Formula  Symmetry  System  Method  Remark  Result  experimental value
Ag1 I4 Ni1  C2  +3% shear strain between [010] and [100]  r2SCAN  -  net magnetic moment 0.00 μB per atom  -
Ge2 Ni7 V1  I4/mmm  -  PBEsol  -  density of states within about 0.2 eV of the Fermi level 0.442 states/eV per atom  -
AuGeSb  F-43m  +1% uniaxial strain along [110]  HSE12s  -  density of states within about 0.2 eV of the Fermi level 0.196 states/eV per atom; mean Fermi velocity 8.721 10⁵ m/s  -
InAl4As4Sb  I-4m2  at 4 GPa  r2SCAN  -  change in volume -5.140 %  -
CdMnTe2  Cm  +2% biaxial strain in the (001) plane  HSE06  -  calculated band gap 1.87 eV  unstrained CdMnTe2 (alloy, F-43m): band gap 2.2 eV (293 K, optical absorption edge)
Ca1 La2 Se3  P-3m1  -  vdW-DF3-opt2  -  volume 27.2 Å³ per atom  -
Fe3 N2  R-3c  spins 120° order  PBEsol  -  net magnetic moment 0.00 μB per atom  -
In1 Mg3 N3  P63/mmc  -  r²SCANh  -  calculated band gap 0.63 eV  -
ReTiSe4  Cmmm  -  r2SCAN  -  volume 21.6 Å³ per atom  -
Ag1 Co2 Ta2  P4/mbm  -  HSE06  without LO-TO splitting  highest zone-center phonon frequency 313 cm⁻¹  -
Ga1 Sb1 Se2 Te1  Cm  -  HSE06+D3(BJ)  -  calculated band gap 0.43 eV  -
Bi1 Ga2 Mn1 O8  Cmmm  -  PBEsol  -  volume 10.6 Å³ per atom  -
Al1 Ir6 Zr1  P4/mmm  -2% uniaxial strain along [001]  PBEsol  -  density of states within about 0.2 eV of the Fermi level 0.808 states/eV per atom; energy relative to the unstrained cell 4.212 meV/atom; uniaxial stress, positive in tension -4.741 GPa  -
C12H8AgN5Se3  C2  -  r2SCAN  doubtful  mean electron effective mass 0.73 electron masses  -
LiSe  P63/mmc  -  PBEsol+D3(BJ)  -  elastic constant C11 48.74 GPa; elastic constant C12 51.15 GPa; elastic constant C13 13.33 GPa; elastic constant C33 119.5 GPa; elastic constant C44 15.76 GPa  -
As1 Ba2 Br1  R-3m  -  SevenNet-l3i5 (machine-learned potential)  -  bulk modulus 18 GPa  -
TaIrCo4  F-43m  -  LDA  doubtful  shear modulus (Hill average) 132.6 GPa; Young's modulus (Hill average) 345.1 GPa; elastic constant C11 464.0 GPa; elastic constant C12 201.7 GPa; elastic constant C44 133.6 GPa; magnetocrystalline anisotropy (positive for an easy axis) 0.000 meV/atom  -
Ge1 Ni3 Se4  Pc  -  PBEsol+DMFT  -  largest lasting moment of a d shell in the paramagnet 0.309 μB; largest instantaneous moment of a d shell 1.066 μB; mass enhancement of the quasiparticles 1.851  -
Al1 Ni4 Si3 Y2  P-4m2  -0.8% biaxial strain in the (001) plane  PBEsol  -  energy relative to the unstrained cell 1.170 meV/atom; mean in-plane stress, positive in tension -1.506 GPa  -
Cd1 Cr1 F6  R-3  -  LDA+U  -  largest spin moment on one atom 1.734 μB  -
Cu2 Sc1 Si2  I4/mmm  at 16 GPa  r2SCAN  -  density of states within about 0.2 eV of the Fermi level 0.201 states/eV per atom  -
Pb6STe5  C2/m  +1% biaxial strain in the (010) plane  PET-OMat-S (machine-learned potential)  -  energy relative to the unstrained cell 1.402 meV/atom; mean in-plane stress, positive in tension 0.638 GPa  -
S2 Si1 Sn1 Y4  I-4m2  -  rev-vdW-DF2  -  volume 24.2 Å³ per atom  -
Ge1 La4 P1 Te2  Imma  Imma order with 46% unlike pairs  PBEsol  -  formation energy -1.47 eV per atom  -